DFT results

According to HSEsol, monoclinic In4BP3Sb2 (Cm) has a volume per atom of 24.8 Å3/atom.

According to PET-OMAD-S (machine-learned potential), cubic Ba2SrSeO6 (Fm-3m) has a volume per atom of 14.5 Å3/atom.

According to DFT (PBEsol), rhombohedral Pb3ZnSTe3 (R3m) has a volume per atom of 28.5 Å3/atom.

At the BEEF-vdW level, tetragonal ZrAgAu (I4mm) shows a volume per atom of 19.5 Å3/atom.

According to DFT (PBEsol), trigonal Ga3NPSb (P3m1) (under 4 GPa) has a volume per atom of 18.6 Å3/atom.

According to TPSS, orthorhombic SrMgAgAl2 (Imm2) has a volume per atom of 23.3 Å3/atom.

At the r2SCAN meta-GGA level, Fe3Ge (Pm-3m) (-2% uniaxial strain along [111]) shows a volume per atom of 12.2 Å3/atom. When unstrained Fe3Ge (P63/mmc) is measured, the volume is 12.21 Å³/atom (diffraction).

At the vdW-DF-cx level, cubic LiNbF6 (Fm-3m) shows a volume per atom of 15.6 Å3/atom.

According to HSE06 hybrid DFT, rhombohedral GeSi11C2 (R3m) has a volume per atom of 17.4 Å3/atom.

According to DFT (PBEsol), IrPt3Rh4 (R-3m) has a volume per atom of 14.1 Å3/atom.

According to PET-OMat-S+D3(BJ) (machine-learned potential), anatase TiO2 (I41/amd) has a volume per atom of 11.5 Å3/atom. Measurements on it find a volume of 11.36 Å³/atom (diffraction).

At the rVV10 level, PdSeO3 (P21/m) (-0.8% biaxial strain in the (001) plane) shows a volume per atom of 15.4 Å3/atom. When unstrained PdSeO3 (P21/m) is measured, the volume is 15.14 Å³/atom (193 K, diffraction).